Computed values

Calculations on monoclinic In$_{2}$Cu$_{2}$Hf$_{2}$Se$_{5}$S in Pm, no. 6 (-1.5% uniaxial strain parallel to [100]) with r²SCAN yield a unit-cell parameter a of 8.604 Å, a b-axis length of 3.815 Å, a cell parameter along the c axis of 9.311 Å, a calculated density of 6.608 g/cm3, an avg. NN distance r$_{NN}$ of 2.616 Å and a minimum distance from Cu to its nearest neighbors of 2.293 Å. Calculations on trigonal SrMgAg$_{2}$In$_{2}$ in P-3m1, no. 164 (+1% (0001) biaxial strain, out-of-plane dimension fixed) with BLYP yield a density of states N(E) averaged over approximately E$_{F}$ ± 0.2 eV of 0.434 states/eV per atom. With HSE06, we obtain for rhombohedral ScBiS$_{3}$ in R3c, no. 161 ((0001) in-plane biaxial strain of -1%) a unit-cell parameter a of 6.759 Å, a cell parameter along the c axis of 18.00 Å, a calculated density of 4.900 g/cm3, an avg. NN distance r$_{NN}$ of 2.588 Å, a minimum distance from Bi to its nearest neighbors of 2.748 Å and a distance from Bi to its farthest first-shell neighbor of 2.849 Å. With r²SCAN, we obtain for orthorhombic USb$_{2}$ (uranium diantimonide) in Pnma, no. 62 a density of states N(E) averaged over approximately E$_{F}$ ± 0.4 eV of 0.809 states/eV per atom, a spin polarisation near the Fermi level of 56.56 % and a largest on-site spin moment of 2.405 μB. In experiments on USb2 (P4/nmm), the ordered moment is 1.9 μB (for U, at a low temperature, by neutron diffraction, on a single crystal). Calculations on ZrScP4 in P6/mmm with LDA yield an atomic volume of 15.7 Å³/atom. Calculations on MgRuIn in Amm2 with r²SCAN yield a theoretical energy band gap of 0.00 eV. Calculations on rhombohedral TiSnTaS$_{6}$ in R3, no. 146 ((0001) in-plane biaxial strain of +0.8%) with r²SCAN+D3(BJ) yield a strain perpendicular to the (0001) plane of -0.433 %. Calculations on tetragonal TiRuAl$_{5}$ in P4/mmm, no. 123 ((001) in-plane biaxial strain of -1%) with r²SCAN yield a density of states N(E) averaged over approximately E$_{F}$ ± 0.2 eV of 0.368 states/eV per atom, a strain energy E$_{s}$ of 2.264 meV per atom and a mean in-plane stress (negative in compression) of -2.252 GPa. Calculations on KNbO3 in Amm2 (at 10 GPa) with AM05 yield an atomic volume of 12.1 Å³/atom. Experimentally, KNbO3 (Amm2) at ambient pressure has a volume of 12.94 Å³/atom (diffraction). With r²SCAN, we obtain for PtHgF6 in R-3 (cell parameters taken from NiHgF6) an avg. NN distance r$_{NN}$ of 1.980 Å and a mean bond length between the Pt site and its 6 nearest neighbours of 1.937 Å. With MACE-MPA-0+D3(BJ) (machine-learned potential), we obtain for rhombohedral HgBe$_{4}$Se$_{2}$Te$_{3}$ in R3m, no. 160 (remark: without LO-TO splitting) a top zone-centre optical mode of 543 1/cm. Calculations on Ni2AgCu2In in P-6m2 with r²SCAN-L yield a density of states N(E) averaged over approximately E$_{F}$ ± 0.2 eV of 0.511 states/eV per atom. With SevenNet-l3i5+D3(BJ) (machine-learned potential), we obtain for RbScGaF7 in Immm an atomic volume of 13.7 Å³/atom. With PBEsol, we obtain for orthorhombic Cu$_{2}$MnSnS$_{4}$ (copper manganese tin sulfide) in Aem2, no. 39 (at the lattice parameters of Cu$_{2}$HgSnS$_{4}$) a density of states N(E) averaged over approximately E$_{F}$ ± 0.4 eV of 0.400 states/eV per atom, a spin polarisation near the Fermi level of 13.54 % and a largest on-site spin moment of 3.819 μB. In experiments on Cu2MnSnS4 (I-42m), the ordered moment is 4.28 μB (for Mn, at 2 K, by neutron diffraction, on a single crystal). With PBEsol, we obtain for a sheet of WMo2S6 (+3% biaxial strain in its plane) a harmonic mean of the directional hole effective masses of 2.326 m_e, a strain energy E$_{s}$ of 26.64 meV per atom and an average in-plane stress (tensile positive) of 4.721 N/m. Calculations on orthorhombic Ti$_{3}$SiGe in Cmcm, no. 63 with HSE06 yield a density of states N(E) averaged over approximately E$_{F}$ ± 0.2 eV of 0.545 states/eV per atom, an isotropic shear modulus μ (Hill approximation) of 62.42 GPa, an E$_{Hill}$ of 162.7 GPa, an isotropic Poisson ratio (VRH) of 0.303, a polycrystalline longitudinal sound velocity of 6.663 km/s and a shear sound speed (polycrystalline) of 3.543 km/s. With LDA, we obtain for monoclinic InAl$_{2}$P$_{3}$ in C2/m, no. 12 (under 1 GPa pressure) (remark: doubtful) a harmonic mean of the directional hole effective masses of 0.325 m_e. With DD-RSH-CAM, we obtain for rhombohedral SrReF$_{6}$ in R-3m, no. 166 (at the lattice parameters of BaReF$_{6}$) a theoretical energy band gap of 8.06 eV. Calculations on triclinic C$_{16}$H$_{10}$ZnN$_{4}$O$_{2}$ in P-1, no. 2 (+1.2% uniaxial strain parallel to [100]) with SevenNet-l3i5+D3(BJ) (machine-learned potential) yield a strain energy E$_{s}$ of 0.021 meV per atom and a uniaxial stress σ (positive in tension) of 0.029 GPa. Calculations on orthorhombic Al$_{2}$In$_{2}$SbTe$_{3}$ in Imm2, no. 44 with HSE06 yield a density of states N(E) averaged over approximately E$_{F}$ ± 0.2 eV of 0.292 states/eV per atom. With PET-OMAD-S (machine-learned potential), we obtain for RhTi7 in Fm-3m (remark: without LO-TO splitting) a top zone-centre optical mode of 255 1/cm. Calculations on orthorhombic NiAgCu$_{12}$Ge$_{2}$ in Imm2, no. 44 ((001) in-plane biaxial strain of -1.2%) with PET-OMat-S (machine-learned potential) yield a strain energy E$_{s}$ of 1.960 meV per atom and a mean in-plane stress (negative in compression) of -2.062 GPa. With PBEsol, we obtain for perovskite lanthanum lutetium oxide ((100) in-plane biaxial strain of -1.2%) a harmonic mean of the directional hole effective masses of 1.073 m_e, a strain energy E$_{s}$ of 3.619 meV per atom and a mean in-plane stress (negative in compression) of -3.057 GPa. Calculations on orthorhombic FeIr$_{2}$Co in Pmmn, no. 59 ((001) in-plane biaxial strain of +2%) with r²SCAN yield a density of states N(E) averaged over approximately E$_{F}$ ± 0.2 eV of 1.104 states/eV per atom, a spin polarisation near the Fermi level of 15.06 % and a largest on-site spin moment of 2.954 μB.